Computed values

1. Sn2GePb5 (space group Cmm2), biaxially strained by +3% in the (001) plane: PET-OMAD-S (machine-learned potential) volume 37.7 Å³/atom
2. Nb2S5 (space group Fdd2): r²SCAN (remark: doubtful: this method may have relaxed the cell to another structure than the given one) volume 33.3 Å³/atom
3. AgIn2AsS2 (space group I-4m2): HSE volume 26.1 Å³/atom
4. Y6NbS12 (space group R-3): MACE-MPA-0 (machine-learned potential) volume 23.5 Å³/atom
5. AgPt3Cu2Al2 (space group Fmmm): HSE volume 14.1 Å³/atom
6. Au5Sn (space group R32), at a pressure of 20 GPa: GGA-PBEsol volume 16.1 Å³/atom; vs measured: Au5Sn (R32) at ambient pressure: volume 17.88 Å³/atom (diffraction)
7. Ca6PtAg (space group Amm2), +2.25% uniaxial strain along [010]: HSE12+SOC volume 33.5 Å³/atom
8. ferruccite (sodium borofluoride), at a pressure of 3 GPa: HSE volume 11.2 Å³/atom; vs measured: NaBF4 (Cmcm) at ambient pressure: volume 12.11 Å³/atom (diffraction)
9. YHg2 (space group P6/mmm): MS2 volume 23.5 Å³/atom; vs measured: volume 23.23 Å³/atom (diffraction)
10. Ni2Co3Pd (space group P-6m2): HSE (remark: doubtful: the run may have ended in a false, metastable or unconverged electronic or spin state) volume 12.0 Å³/atom
11. ScBiAs2O8 (space group Pnc2): SevenNet-0 (machine-learned potential) volume 12.4 Å³/atom
12. Au4Si (space group I-42m), [110] axis strained uniaxially by -4.5%: r²SCAN volume 17.9 Å³/atom
13. Zr4Cu3PdAl4 (space group P2/m): r²SCAN volume 16.5 Å³/atom
14. MnGa (space group Pm-3m): GGA-PBEsol volume 12.3 Å³/atom
15. MgZnGe2As4 (space group I-4): r²SCAN+SOC volume 23.6 Å³/atom
16. Ta (space group Pm-3n): r²SCAN+SOC volume 18.5 Å³/atom; vs measured: Ta (P-421m): volume 18.41 Å³/atom (diffraction)
17. Pt5Ga (space group P2/m): PET-OMat-S (machine-learned potential) volume 15.4 Å³/atom
18. ordered PtSe0.75S0.25 (space group I-42m): PET-MAD-S 1.6 (machine-learned potential) volume 21.0 Å³/atom
19. PdS2Cl6 (space group P-1): HSE06+D3 volume 26.8 Å³/atom
20. Ca2HfSnO6 (space group C2/m): AM05 volume 12.8 Å³/atom
21. LaCu2Au (space group P4/mmm): HSE volume 21.0 Å³/atom
22. Rb2NaCdF6 (space group Fm-3m): GGA-PBEsol volume 16.6 Å³/atom
23. Cu2In2Te3S (space group C2): GGA-PBEsol volume 27.1 Å³/atom
24. ZrPtCoAl (space group F-43m): vdW-DF2 (remark: not the ground state) volume 16.8 Å³/atom